Formula & Space group & System & lab value & Functional & Remark & Result \\
\hline
TaNi2Ge3 & P4/mmm & - & - & DFT-r2SCAN & - & cell length a 2.974 Å; unit cell dimension c 9.492 Å; density ρ 10.21 g/cm³; average distance from each atom to its closest neighbor 2.562 Å; average distance d$_{avg}$ from Ge to the 4 nearest atoms 2.530 Å \\
cadmium zinc selenide (CdZn$_3$Se$_4$) & Cm & - & CdZn3Se4 (alloy, F-43m): band gap 2.46 eV (film, 15 K, photoluminescence) & CAM-B3LYP & - & calculated largest gap near E$_F$ 4.497 eV; calculated energy gap between occupied and unoccupied states 4.497 eV \\
Au$_2$Sn$_3$ intermetallic & R$\bar{3}$c & (10$\bar{1}$0) face, 8.4 Å thick layer & - & AM05 & doubtful: it includes the strain energy of another functional's geometry & surface energy per unit area 0.4 J m⁻² \\
MgBePbGeP4 & I-4 & - & - & DFT-HSE06 & - & hole conductivity effective mass (directional harmonic mean) 0.252 m_0; energy of mixing ΔE$_{mix}$ (reference states: MgBePb$_2$P$_4$ and MgBeGe$_2$P$_4$, both in space group I$\bar{4}$) -12.92 meV per atom \\
Zn2CdO3 & Cmc21 & (100) surface, 10.1 Å film & - & SevenNet-l3i5 (machine-learned potential) & - & surface energy per unit area 0.8 J m⁻² \\
InGa$_4$BAs$_6$ & Pm & - & - & DFT-PBEsol & doubtful: the cell and its end members may not have kept one structure & energy of mixing ΔE$_{mix}$ (reference states: In$_5$BAs$_6$ and Ga$_5$BAs$_6$, both in space group Pm) 13.11 meV per atom \\
Cs2SeS2 & Cmc21 & - & - & DFT-HSE06 & - & cell length a 7.885 Å; unit cell dimension b 11.16 Å; unit cell dimension c 8.339 Å; density ρ 3.700 g/cm³; average distance from each atom to its closest neighbor 2.746 Å; average distance between each S atom and its closest neighbour 2.214 Å \\
PdNi3 & R-3m & (11-20) surface, 5.1 Å film & - & DFT-HSE06 & - & N(E) within ~0.2 eV of E$_F$ 0.192 states/eV per atom; spin polarization P close to the Fermi level 32.92 %; max. atomic spin moment m$_s$ 1.131 μB \\
Cu$_5$Al intermetallic & P3m1 & Zn-on-Al substitution (Zn$_{\mathrm{Al}}$) (site 1 of 2), 25% Zn doping & - & DFT-r2SCAN & - & N(E) within ~0.4 eV of E$_F$ 0.295 states/eV per atom \\
Pb$_5$Sn$_3$S$_4$Se$_4$ & Pmm2 & - & - & r2SCAN+rVV10 & - & calculated largest gap near E$_F$ 0.238 eV; calculated energy gap between occupied and unoccupied states 0.238 eV \\
HfTiN2 & I41/amd & - & - & DFT-PBEsol & - & formation energy per atom -1.9 eV/atom \\
Ba$_5$ZnCd$_5$ intermetallic & Amm2 & - & - & DFT-r2SCAN & - & density ρ 5.585 g/cm³; average distance from each atom to its closest neighbor 3.280 Å; cell length a 11.55 Å; unit cell dimension b 6.285 Å; unit cell dimension c 10.77 Å; average distance d$_{avg}$ from Zn to the 3 nearest atoms 2.840 Å \\
CdO & - & (110) film, about 11 Å thick & - & HSE03 & - & calculated minimum vertical band gap 1.932 eV \\
In5Ga3As8 & Pmm2 & Sn substituting for As (site 1 of 6), 1 in 16 & - & DFT-HSE06 & - & calculated energy gap between occupied and unoccupied states 0.000 eV \\
ordered ReS0.5Se0.5Te & - & sheet & - & DFT-r2SCAN & - & CBM depth below vacuum 4.0 eV \\
Sr2CaAu2 & P4/mbm & Sc substituting for Ca, 1 in 6 & - & HSEsol & - & N(E) within ~0.4 eV of E$_F$ 0.525 states/eV per atom \\
face-centered cubic Co & - & In on a lattice site (In$_{\mathrm{Co}}$), site fraction 1/27 & - & HSEsol & - & N(E) within ~0.4 eV of E$_F$ 0.364 states/eV per atom; spin polarization P close to the Fermi level -51.00 %; total spin magnetic moment of the cell 48.41 μB; max. atomic spin moment m$_s$ 2.000 μB \\
potassium palladium fluoride (K$_2$PdF$_4$) & C2/m & (110) face, 15.0 Å thick layer & - & MS1 & doubtful: it includes the strain energy of another functional's geometry & surface energy per unit area 0.3 J m⁻² \\
Ta$_2$RuFe$_3$ intermetallic & P6$_3$/mmc & (10$\bar{1}$0) face, 12.4 Å thick layer & - & DFT-PBEsol & doubtful & magnetization M 0.4 Bohr magnetons per atom \\
indium gallium aluminum phosphide (InGa$_2$Al$_2$P$_5$) & I$\bar{4}$m2 & (100) face, 7.8 Å thick layer & - & DFT-HSE06 & - & calculated energy gap 1.8 eV \\
Ga$_8$P$_7$As & Fmm2 & - & - & DFT-HSE06 & - & calculated largest gap near E$_F$ 2.185 eV; calculated energy gap between occupied and unoccupied states 2.185 eV \\
yttrium indium iodide (YInI$_6$) & C2 & 2D form, 1-layer & - & HSE06+D3 & - & energy of cleavage 0.1 J m⁻² \\
Sn$_2$S$_3$Te & Pm & - & - & r2SCAN+D3(BJ) & - & cell length a 6.533 Å; unit cell dimension b 3.753 Å; unit cell dimension c 12.57 Å \\
RhNi$_5$In$_3$Sn$_3$ intermetallic & Pmm2 & - & - & HISS & - & N(E) within ~0.4 eV of E$_F$ 0.327 states/eV per atom \\
Ca$_8$Rh intermetallic & Fm$\bar{3}$m & (111) face, 19.1 Å thick layer & - & DFT-HSE06 & doubtful & N(E) within ~0.2 eV of E$_F$ 0.698 states/eV per atom \\
Ag7Au2Cu & Pm & - & - & DFT-HSE06 & - & N(E) within ~0.4 eV of E$_F$ 0.215 states/eV per atom \\
BaCu$_2$Al$_3$ intermetallic & Cmcm & neutral Ba-site vacancy (V$_{\mathrm{Ba}}$), simulation box of 24 atoms & - & DFT-PBEsol & - & N(E) within ~0.4 eV of E$_F$ 0.333 states/eV per atom \\
lanthanum palladium nickel antimonide (LaPdNiSb$_2$) & P4/nmm & neutral Ni-site vacancy (V$_{\mathrm{Ni}}$), supercell size: 30 atoms, reference: pure elements & - & r2SCAN+rVV10 & - & defect formation energy 0.7 eV \\
Mg$_8$Au$_3$Bi$_2$ intermetallic & Cmmm & - & - & DFT-PBEsol & - & formation energy per atom -0.4 eV/atom \\
tantalum boride (Ta$_3$B$_4$) & Immm & Al-on-B substitution (Al$_{\mathrm{B}}$) (9-fold site), site fraction 1/20 & - & DFT-PBEsol & - & N(E) within ~0.4 eV of E$_F$ 0.281 states/eV per atom \\
scandium gallium antimonide (Sc$_{10}$Ga$_3$Sb$_3$) & P$\bar{6}$2m & neutral antisite Sc on the Sb sublattice (Sc$_{\mathrm{Sb}}$), simulation box of 32 atoms & - & DFT-HSE06 & - & N(E) within ~0.4 eV of E$_F$ 0.578 states/eV per atom \\
pyrite PtN$_2$ & - & Sc-on-Pt substitution (Sc$_{\mathrm{Pt}}$), site fraction 1/8 & - & DFT-HSE06 & doubtful: it includes the strain energy of another functional's geometry & substitution energy E$_{sub}$ -2.1 eV \\